Computed values

| Formula | Symmetry | System | Method | Remark | Result | experimental value |
|---|---|---|---|---|---|---|
| ordered In₀.₅Ga₀.₅S | #160 | - | PBE+D3(BJ) | - | m_e* 0.17 mₑ | - |
| GaB₄P₅ | #44 | at p = 0.5 GPa | GGA-PBE | - | V/N 13.3 Å³/atom | - |
| WMoS2Se2 | - | sheet | GGA-PBEsol | - | electron affinity 3.95 eV | - |
| Ag₂CoSn | #6 | - | MACE-MPA-0 (machine-learned potential) | - | G_Hill 20.84 GPa; isotropic Young's modulus in the Voigt–Reuss–Hill (VRH) scheme 57.38 GPa | - |
| C15 YIr2 | Fd-3m | +1% biaxial strain in the (001) plane | PET-MAD-S 1.6 (machine-learned potential) | - | V/N 18.1 Å³/atom | unstrained YIr2 (Fd-3m): volume 17.75 Å³/atom (diffraction) |
| ordered Ge₀.₇₅Si₀.₂₅O₂ | #12 | - | GGA-PBE | - | volumetric mass density 5.540 g/cm³; mean nearest-neighbor separation 1.847 Å; lattice parameter a 8.837 Å; b 5.722 Å; lattice constant c 4.434 Å; angle β between the conventional lattice vectors a and c 90.15 deg | - |
| ZnGeN2 | R-3m | - | revPBE+D3(BJ) | doubtful: it includes the strain energy of another functional's geometry | E_form 0.11 eV/atom | - |
| A15 Mo₃Ga | - | - | GGA-PBE | doubtful: it includes the strain energy of another functional's geometry | E_form -0.15 eV/atom | formation enthalpy -66.4 kJ/mol (powder, high-temperature direct synthesis calorimetry) |
| BaZn₂As₂ | #62 | -3% [100] uniaxial strain | LDA | - | E_strain 4.706 meV/atom; uniaxial stress (+ tensile, − compressive) -2.185 GPa | - |
| Ga₂AlN₃ | #186 | - | r²SCAN | - | V/N 11.3 Å³/atom | - |
| Pb₂ZrSnO₆ | #107 | - | r2SCAN+rVV10 | - | reciprocal of the direction-averaged inverse hole effective mass 0.725 mₑ | - |
| Hf₃SnO₈ | #38 | under biaxial strain of +3.6% in the (001) plane | r²SCAN | - | theoretical E_g 2.94 eV | - |
| PdCoGe4 | R-3m | at 10 GPa | r²SCAN | - | electronic DOS in a window of about ±0.2 eV centered on the Fermi energy 0.269 states/eV per atom | - |
| AsNbO₄ | #2 | - | GGA-PBEsol | - | V/N 13.4 Å³/atom | - |
| Ti₄Co₇Ge₆ | #229 | -1% [111] uniaxial strain | GGA-PBEsol | - | lattice parameter a 7.545 Å; volumetric mass density 8.040 g/cm³; mean nearest-neighbor separation 2.424 Å; minimum distance from Ti to its nearest neighbors 2.657 Å; longest Ti bond length in the first coordination shell 2.720 Å; mean transverse strain ε_trans 0.252 % | - |
| InSbTe3 | - | sheet | GGA-PBEsol | doubtful | ionization potential (IP) 4.82 eV | - |